First-principles data

CoPd₃Ni₄ (I4/mmm), (100) surface, 3.7 Å film by PBEsol+SOC => net moment 0.74 μB per atom
CsK₂Cu₃Sb₂ (R3̄m), neutral potassium on the cesium site (KCs), 32-atom cell, from the pure elements by PBEsol+D3 (remark: doubtful: it includes the strain energy of another functional's geometry) => defect formation energy 0.42 eV
BaZn₂AlSn (I4mm), (100) surface, 11.5 Å film by hybrid DFT (HSE06) => density of states within about 0.2 eV of the Fermi level 0.268 states/eV per atom
RhSn2 (I4/mcm), (101) surface, 4.2 Å film by DFT (LDA) => calculated band gap 0.00 eV [experiment: bulk RhSn2 (C16, I4/mcm): band gap = 0 eV (a metal, no gap)]
CsTlCu₂Cl₄ (I222) by DFT-PBEsol => lowest optical phonon at the zone centre (negative if imaginary) 23.19 cm⁻¹
SrSn2Te3 (Pmc21) by DFT-PBEsol (remark: without LO-TO splitting) => top optical phonon 149 cm⁻¹
cubic cesium cadmium chloride by PBE0 => calculated widest gap near the Fermi level 3.585 eV, calculated gap between filled and empty levels 3.585 eV [experiment: CsCdCl3 (P63/mmc): optical gap = 4.75 eV (optical absorption)]
VWMo₂Si₈ (Cmm2) by DFT (r2SCAN) => density of states within about 0.4 eV of the Fermi level 0.252 states/eV per atom
PtCuAl (P3̄m1), neutral aluminum-site vacancy (VAl), 36-atom cell by EV93 => density of states within about 0.4 eV of the Fermi level 0.348 states/eV per atom
Ti₃Pt₂NiAl₃ (P6̄2m) by DFT (r2SCAN) => volume 15.1 Å³ per atom
NbPtPd₄ (Cmmm) by hybrid DFT (HSE06) => density of states within about 0.2 eV of the Fermi level 0.466 states/eV per atom
Mo₂WMn₆Si₃ (C2/m) by BEEF-vdW => calculated band gap 0.00 eV
tetragonal palladium oxide (P4₂/mmc), neutral palladium-site vacancy (VPd), 32-atom cell, O-rich by SevenNet-l3i5 (machine-learned potential) => defect formation energy -0.10 eV
In₃S₄ (I4₁/amd), gallium dopant on an indium site (GaIn) (6-fold site), 1 in 12 by DFT-PBEsol => substitution energy 0.02 eV
Co4Al3Ga5 (P-43m) by WC => calculated band gap 0.00 eV
ZnPb₃Se₄ (Pm3̄m) by DFT-PBEsol (remark: doubtful: the cell and its end members may not have kept one structure) => energy of mixing from PbSe and ZnSe in the Fm-3m structure 108.8 meV/atom